Mg2AuIn [#123] / PBEsol / cell volume per atom 19.4 Å³/atom
Ba2ScSbO6 [Fm-3m] / r²SCAN / cell volume per atom 13.9 Å³/atom
Ag2CdSnSe4 [Pm] / PET-OMAD-S (machine-learned potential) / cell volume per atom 27.3 Å³/atom
CuNiZn2 [#123] / SOGGA / cell volume per atom 11.8 Å³/atom
MoO2 (molybdenum dioxide) [#160] / SevenNet-0+D3(BJ) (machine-learned potential) / cell volume per atom 11.9 Å³/atom [experiment: MoO2 (P21/c): volume 10.83 Å³/atom (diffraction)]
NiCu2 [#164], +1.5% [11-20] uniaxial strain / CHGNet 0.3.0 (machine-learned potential) / cell volume per atom 11.4 Å³/atom
Cd3HgSb4As4 [#160] / CHGNet 0.3.0 (machine-learned potential) (remark: doubtful: it relaxed to a cell whose proportions differ from the given one's by over 8%) / cell volume per atom 27.3 Å³/atom
CGe6Si [P3m1] / GFN1-xTB (tight binding) / cell volume per atom 21.1 Å³/atom
Nb (niobium), -0.75% [001] uniaxial strain / GFN1-xTB (tight binding) / cell volume per atom 19.1 Å³/atom [experiment: unstrained Nb (Im-3m): volume 18.07 Å³/atom (diffraction)]
cubic indium nitride / GFN1-xTB (tight binding) / cell volume per atom 17.4 Å³/atom [experiment: InN (P63mc): volume 15.39 Å³/atom (diffraction)]
cuprite cuprous oxide, under an applied pressure of 8 GPa / LDA / cell volume per atom 11.5 Å³/atom [experiment: Cu2O (Pn-3m) at ambient pressure: volume 12.96 Å³/atom (diffraction)]
TaMoPd10 [C2/m] / HSE06 / cell volume per atom 15.0 Å³/atom
Zr5TiZn2In4 [#139] / r2SCAN+SOC / cell volume per atom 20.2 Å³/atom
hexagonal zinc telluride [#186] / PET-OMat-S (machine-learned potential) / cell volume per atom 29.6 Å³/atom [experiment: volume 27.59 Å³/atom (diffraction)]
TlAs [#129] / rVV10 / cell volume per atom 26.5 Å³/atom
Ge3Si5 [#160], +1.6% [0001] uniaxial strain / PET-OMAD-S (machine-learned potential) / cell volume per atom 21.1 Å³/atom